Calculated properties

rhombohedral ZnScGaO₄ in R3m | DD-RSH-CAM with spin-orbit coupling | theoretical energy band gap 5.6 eV
orthorhombic Cs₃(CO₃)Cl in Pnma | HSE06 hybrid DFT | theoretical energy band gap 4.4 eV
rhombohedral DySbTe₂Se in R3m | HSE06 hybrid DFT (remark: 4f levels left out) | theoretical energy band gap 1.4 eV
rhombohedral Bi₂TeS₂ in R3m | vdW-DF3-opt2 | theoretical energy band gap 0.6 eV
monoclinic Zn₈InO₅(BO₃)₂(OH)₃ in C2 | r2SCANh | theoretical energy band gap 3.2 eV
trigonal Ni₂V₄O₉ in P-3c1 | HSE06 hybrid DFT | theoretical energy band gap 0.6 eV
orthorhombic CaSnO₂ in Pmmn | HSE06 hybrid DFT | theoretical energy band gap 1.1 eV
cubic TlIn₂₆P₂₇ in F-43m | HSE06 hybrid DFT | theoretical energy band gap 1.3 eV
cubic AgAlCr₄Te₈ in F-43m | HSE06 hybrid DFT | theoretical energy band gap 0.4 eV
tetragonal Mg₃BN₃ in P4/mmm | r2SCAN meta-GGA | theoretical energy band gap 0.7 eV
monoclinic Ag₂PbHgSeS₃ in Cm | HSE06 hybrid DFT | theoretical energy band gap 0.0 eV
orthorhombic K₂ZnS₂ in Ibam | HSE06 hybrid DFT | theoretical energy band gap 3.9 eV [experiment: optical gap = 3.9 eV (powder, diffuse reflectance)]
monoclinic Hf₁₂Sn₃MoO₃₂ in C2 | HSE06 hybrid DFT | theoretical energy band gap 2.2 eV
Cd2TeO5 in C2/c | DD-RSH-CAM with spin-orbit coupling | theoretical energy band gap 3.5 eV
monoclinic LuBi₂₄Ga₇O₄₈ in Cm | r2SCANh | theoretical energy band gap 3.5 eV
hexagonal Y₃Sc₂Sb₃ in P6₃/mcm | r2SCAN meta-GGA | theoretical energy band gap 0.0 eV
tetragonal Mg₂SnSiAs₄ in I-4 | HSE06 hybrid DFT | theoretical energy band gap 1.9 eV
orthorhombic TiPdCu₂ in Pmmn | r2SCAN meta-GGA | theoretical energy band gap 0.0 eV
cubic MgZn₃S₄ in P-43m | HSE06 hybrid DFT | theoretical energy band gap 3.6 eV [experiment: Zn0.75Mg0.25S (alloy, P63mc): band gap = 3.95 eV (film, 300 K, optical transmission)]
monoclinic Zr₆Cr₇ in C2/m | r2SCAN meta-GGA | theoretical energy band gap 0.0 eV
RuSbS in P21/c | HSE06 hybrid DFT | theoretical energy band gap 1.6 eV
trigonal SrCa₂O₃ in P-3m1 | r2SCAN meta-GGA | theoretical energy band gap 4.0 eV
trigonal Ba₈Ti₃Nb₄O₂₄ in P3m1 | HSE06 hybrid DFT | theoretical energy band gap 3.6 eV
Ruddlesden-Popper Ca₄Ti₃O₁₀ | HSE06 hybrid DFT | theoretical energy band gap 4.0 eV
V2Al3 in P4/m | r2SCAN meta-GGA | theoretical energy band gap 0.0 eV
PbFCl-type SrClF | HSE06 hybrid DFT | theoretical energy band gap 7.4 eV
CdInPS in R3m | HSE06 hybrid DFT | theoretical energy band gap 1.6 eV
orthorhombic ZnHf₆N₄ in Cmcm | HSE06 hybrid DFT | theoretical energy band gap 0.0 eV
monoclinic Ag₃VO₄ | HSE06 hybrid DFT | theoretical energy band gap 2.0 eV
NaSbO2 in C2/c | evGW0 | theoretical energy band gap 3.3 eV
LiBC in P63/mmc | r2SCAN+rVV10 | theoretical energy band gap 1.1 eV
corundum-type In₂S₃ | DD-RSH-CAM with spin-orbit coupling | theoretical energy band gap 1.6 eV [experiment: In2S3 (I41/amd): band gap = 2.1 eV]